Computed values

## cubic Sc4O (space group Pm-3m, no. 221)
DFT (PBEsol) results
remark: without LO-TO splitting
highest phonon wavenumber at q = 0 (without LO–TO splitting): 344 cm⁻¹

## rhombohedral AlY3N4 (space group R3m, no. 160)
DFT (PBEsol) results
remark: without LO-TO splitting
highest phonon wavenumber at q = 0 (without LO–TO splitting): 732 cm⁻¹

## InGa2Al3P6 (space group P3m1)
DFT (PBEsol) results
remark: without LO-TO splitting
highest phonon wavenumber at q = 0 (without LO–TO splitting): 462 cm⁻¹

## Cr2Pd (space group P4/nmm), at 2 GPa
CHGNet 0.3.0 (machine-learned potential) results
remark: without LO-TO splitting
highest phonon wavenumber at q = 0 (without LO–TO splitting): 273 cm⁻¹

## orthorhombic CdRb2I3Cl (space group Immm, no. 71)
DFT-LDA results
remark: without LO-TO splitting
highest phonon wavenumber at q = 0 (without LO–TO splitting): 247 cm⁻¹

## orthorhombic Al3Ag4 (space group Immm, no. 71)
DFT (PBEsol) results
remark: without LO-TO splitting
highest phonon wavenumber at q = 0 (without LO–TO splitting): 286 cm⁻¹

## trigonal CdSrO2 (space group P3121, no. 152)
DFT (PBEsol) results
remark: without LO-TO splitting
highest phonon wavenumber at q = 0 (without LO–TO splitting): 525 cm⁻¹

## monoclinic InAuPd4 (space group C2/m, no. 12), at 3 GPa
r2SCAN meta-GGA results
remark: without LO-TO splitting
highest phonon wavenumber at q = 0 (without LO–TO splitting): 202 cm⁻¹

## half-Heusler HfCoBi (space group F-43m)
DFT (PBEsol) results
remark: without LO-TO splitting
highest phonon wavenumber at q = 0 (without LO–TO splitting): 222 cm⁻¹

## rhombohedral Sc2PC (space group R-3m, no. 166)
DFT (PBEsol) results
remark: without LO-TO splitting
highest phonon wavenumber at q = 0 (without LO–TO splitting): 532 cm⁻¹

## rhombohedral Hg4CdMg2S7 (space group R3m, no. 160), +1% biaxial strain in the (0001) plane
PET-MAD-S 1.6+D3(BJ) (machine-learned potential) results
remark: without LO-TO splitting
highest phonon wavenumber at q = 0 (without LO–TO splitting): 372 cm⁻¹

## scheelite-type VYO4 (space group I41/a, no. 88), -2% uniaxial strain along [001]
DFT (PBEsol) results
remark: without LO-TO splitting
highest phonon wavenumber at q = 0 (without LO–TO splitting): 834 cm⁻¹
observed: unstrained VYO4 (I41/a): highest zone-centre phonon 828 cm⁻¹ (Raman scattering)

## tetragonal Ir3W2Nb (space group P4/mmm, no. 123)
DFT (PBEsol) results
remark: without LO-TO splitting
highest phonon wavenumber at q = 0 (without LO–TO splitting): 219 cm⁻¹

## hexagonal PdIrV (space group P63/mmc, no. 194), on the lattice of VIrCo
SevenNet-0 (machine-learned potential) results
remark: without LO-TO splitting
highest phonon wavenumber at q = 0 (without LO–TO splitting): 292 cm⁻¹

## Li3Sb (space group Fm-3m)
optPBE-vdW results
remark: without LO-TO splitting
highest phonon wavenumber at q = 0 (without LO–TO splitting): 329 cm⁻¹

## rhombohedral ScCsO2 (space group R-3m, no. 166)
PET-MAD-S 1.6 (machine-learned potential) results
remark: without LO-TO splitting
highest phonon wavenumber at q = 0 (without LO–TO splitting): 489 cm⁻¹